Simulation summary

At the DFT-PBEsol level, HfTiZrPd [P4mm] shows an elastic constant C13 of 114.0 GPa, an elastic constant C33 of 144.9 GPa, an elastic constant C44 of 79.79 GPa, a Drude plasma energy (mean over directions) of 3.985 eV, a Drude plasma energy (in the basal plane) of 4.219 eV and a resistivity times mean free path, ρλ (mean over directions) of 11.75 10⁻¹⁶ Ω m².
At the DFT-HSE06 level, Na3In3SeS5 [P31m] (at 0.5 GPa) shows a computed band gap of 2.8 eV.
According to DFT-r2SCAN, Ge₄Si₃C [Pm] has a lowest optical phonon at the zone centre (negative if imaginary) of 64.67 cm⁻¹.
According to TPSS, W₆Ge₂P [P-62m] has a density of states within about 0.2 eV of the Fermi level of 0.788 states/eV per atom.
At the DFT-PBEsol level, RbPbTlBr₆ [P312] shows an elastic constant C33 of 8.13 GPa, an elastic constant C44 of 4.50 GPa, a Poisson's ratio (Hill average) of 0.357, a longitudinal speed of sound in a polycrystal of 1.773 km/s, a transverse speed of sound in a polycrystal of 0.837 km/s and an elastic Debye temperature of 82.35 K.
According to DFT-PBEsol, HfTi3Ga2N2 [P3m1] (on the lattice of HfV3Ga2N2) has a density of states within about 0.2 eV of the Fermi level of 0.333 states/eV per atom.
At the DFT (LDA) level, W4Si3C [Fmm2] shows a density of states within about 0.4 eV of the Fermi level of 0.353 states/eV per atom.
At the DFT-HSE06 level, Ni₄CdSb [C2/m] (remark: doubtful) shows an energy of formation of 0.0 eV/atom.
According to DFT-PBEsol, Ca2N2F [C2/c] has an elastic Debye temperature of 484.7 K.
At the DFT-HSE06 level, Be2Cd3Se5 [R3m] shows a density of 5.193 g/cm³, a mean distance to the nearest neighbour of 2.422 Å, a lattice constant a of 4.038 Å, a lattice constant c of 50.96 Å and a mean distance from the Cd site to its 4 nearest neighbours of 2.603 Å.
At the DFT-PBEsol level, HfZn₃ [Pm-3m] shows a volume of 16 Å³/atom.
According to vdW-DF3-opt2, wurtzite BP ([11-20] axis strained uniaxially by +1.6%) has a volume of 12 Å³/atom. Measurements on unstrained BP (F-43m) find a volume of 11.68 Å³/atom (diffraction).